HSE06 hybrid DFT run on Mg2S5Zn3 in #44, chlorine dopant on a sulfur site (Cl(S)) (next to 3 Mg and 1 Zn), 1 in 15 finished: calculated widest gap near the Fermi level = 3.295 eV, calculated gap between filled and empty levels = 0.000 eV
DD-r²SCANH run on Ag2F6Mn in #12, lead dopant on a silver site (Pb(Ag)), 1 in 6 finished: calculated widest gap near the Fermi level = 1.602 eV, calculated gap between filled and empty levels = 0.618 eV, net spin moment of the cell = 10 μB, largest spin moment on one atom = 3.334 μB
HSE06 hybrid DFT run on stannite Cu2ZnGeS4 in I-42m finished: calculated widest gap near the Fermi level = 1.702 eV, calculated gap between filled and empty levels = 1.702 eV; vs measured: band gap = 2.25 eV (stannite, 300 K, direct)
HSE06 hybrid DFT run on monoclinic yttrium niobate, palladium dopant on a niobium site (Pd(Nb)), 1 in 8 finished: calculated widest gap near the Fermi level = 1.552 eV, calculated gap between filled and empty levels = 1.446 eV, net spin moment of the cell = 1 μB, largest spin moment on one atom = 0.324 μB; vs measured: undoped YNbO4 (C2/c): band gap = 4.1 eV
HSE06 hybrid DFT run on Ca4IrO6 in #167, tin dopant on an iridium site (Sn(Ir)), 1 in 4 finished: calculated widest gap near the Fermi level = 2.559 eV, calculated gap between filled and empty levels = 1.169 eV, net spin moment of the cell = 3 μB, largest spin moment on one atom = 0.696 μB
HSE06 hybrid DFT run on C7Si6Ti in #44, boron dopant on a carbon site (B(C)) (site 2 of 4), 7.14% B finished: calculated widest gap near the Fermi level = 0.644 eV, calculated gap between filled and empty levels = 0.000 eV
HISS+SOC run on double perovskite CaO6Sr2W in #14 finished: calculated widest gap near the Fermi level = 5.471 eV, calculated gap between filled and empty levels = 5.471 eV; vs measured: band gap = 3.51 eV (double perovskite, powder, optical gap quoted from earlier work)
RS-DDH run on KH3O2 in P21/c, neutral O vacancy (3-fold site), 24-atom cell finished: calculated widest gap near the Fermi level = 7.745 eV, calculated gap between filled and empty levels = 7.745 eV
HSE06 hybrid DFT run on Hf3N2O3 in #36, sulfur dopant on a nitrogen site (S(N)) (3-fold site), 1 in 8 finished: calculated widest gap near the Fermi level = 3.791 eV, calculated gap between filled and empty levels = 0.000 eV
r²SCAN+D3(BJ)-ATM run on Ga4O7Sn in #31, bismuth dopant on a tin site (Bi(Sn)), 1 in 4 finished: calculated widest gap near the Fermi level = 2.574 eV, calculated gap between filled and empty levels = 0.000 eV
HSEsol run on InN3ScY in #44, neutral scandium on the yttrium site (Sc(Y)), 30-atom cell finished: calculated widest gap near the Fermi level = 2.212 eV, calculated gap between filled and empty levels = 2.212 eV
HSE06 hybrid DFT run on AsMg2N3 in #36, selenium dopant on a nitrogen site (Se(N)) (next to 1 As), 1 in 24 finished: calculated widest gap near the Fermi level = 1.877 eV, calculated gap between filled and empty levels = 1.301 eV, net spin moment of the cell = 1 μB, largest spin moment on one atom = 0.285 μB